Computed values

MgZn2Se3 in I-4m2, (100) surface, 4.0 Å film | HSE03 | calculated smallest direct gap 3.349 eV
CdZn4S2Te3 (010) in Cm, film 4.2 angstroms in thickness | HISS | calculated smallest direct gap 3.690 eV
Cs2AgIrCl6 (110) in Fm-3m, film 14.2 angstroms in thickness | PBEsol | calculated smallest direct gap 0.195 eV
K2HSBr in P21/m | PBEsol+D3(BJ) | calculated smallest direct gap 3.288 eV
RbBeCl3 (010) in Cmc2_1, film 13.7 angstroms in thickness | HSE06 | calculated smallest direct gap 6.412 eV
Bi2Sb2S3Se3 in Pmc2_1, two-dimensional crystal, 2L | HISS | calculated smallest direct gap 1.930 eV
PdSeS in P3m1, two-dimensional crystal, thickness 1 layer | r2SCAN+D3(BJ) | calculated smallest direct gap 1.398 eV; vs lab value: bulk PdSeS (alloy, Pbca): band gap 0.65 eV
FrLuS2 (11-20) in P6_3/mmc, film 7.9 angstroms in thickness | r2SCAN | calculated smallest direct gap 2.817 eV
HfPtS3Se in Pm | HSE06+D3 | calculated smallest direct gap 1.810 eV | hole mass (harmonic mean over directions) 0.863 m_e
Ba3O2 in I4_1md | HSE06 (remark: doubtful: the gap is so narrow that the bands may be crossed or inverted) | calculated smallest direct gap 0.562 eV
K2CdCl4 in C2/m, (100) surface, 17.2 Å film | r2SCAN+D3(BJ) | calculated smallest direct gap 4.634 eV
RbKSb2S4 (100) in C2, film 15.2 angstroms in thickness | HSE06 | calculated smallest direct gap 2.488 eV
PbS2 in Pnnm, (100) surface, 10.8 Å film | GW (G₀W₀@r2SCAN) | calculated smallest direct gap 1.606 eV
diindium tritelluride in C2/m, two-dimensional crystal, thickness 1 layer | HISS | calculated smallest direct gap 1.708 eV; vs lab value: bulk In2Te3 (F-43m): smallest direct gap 1.14 eV (298 K)
BiSbSe2Te in P2_1/m, two-dimensional crystal, 2L | HSE06+D3 | calculated smallest direct gap 1.168 eV; vs lab value: bulk BiSbSe2Te (alloy, R-3m): band gap 0.16 eV (300 K, onset of infrared transmittance)
Pb4SnS4Se in Imm2 | HISS+SOC | calculated smallest direct gap 0.252 eV